Task: estimate the MS2 result for Ru2CoNiSi8 (#12) (remark: doubtful: it includes the strain energy of another functional's geometry).
Answer: E_form -0.18 eV/atom

Q: What does LDA give for CaAl2Si2 (P-3m1) (remark: doubtful: it includes the strain energy of another functional's geometry)?
A: The E_form is -0.32 eV/atom.

Q: What does r²SCAN give for monoclinic CsH2PO4 (#11) (remark: doubtful: it includes the strain energy of another functional's geometry)?
A: The E_form is -1.99 eV/atom.
In experiments on it, the formation enthalpy is -374 kcal/mol (298 K).

Task: estimate the PBE result for LaAu2Sn (Fm-3m).
Answer: E_form -0.73 eV/atom

Q: What does PBEsol give for delta-NbNi3?
A: The E_form is -0.33 eV/atom.
When NbNi3 (Pmmn) is measured, the formation enthalpy is -130 kJ/mol, or -0.33 eV per atom (give or take 0.049, by calorimetry).

Task: estimate the PET-MAD-S 1.6 (machine-learned potential) result for Ga6N5As (#156).
Answer: E_form -0.46 eV/atom

Q: What does PBEsol give for Ga3Sb2P (#44)?
A: The E_form is -0.18 eV/atom.

Q: What does PBEsol give for HfWO4 (P21)?
A: The E_form is -2.65 eV/atom.

Task: estimate the PBEsol result for PrCoMnSi2 (#119).
Answer: E_form -0.64 eV/atom

Q: What does PBEsol give for Ge2TeSe (R3m)?
A: The E_form is -0.16 eV/atom.

Q: What does MACE-MPA-0 (machine-learned potential) give for a sheet of MnFeTe2 (P-4m2) (1 layer) (remark: doubtful: it includes the strain energy of another functional's geometry)?
A: The E_form is -0.08 eV/atom.

Task: estimate the PET-OMAD-S (machine-learned potential) result for Hf2VC3 (#10).
Answer: E_form -0.76 eV/atom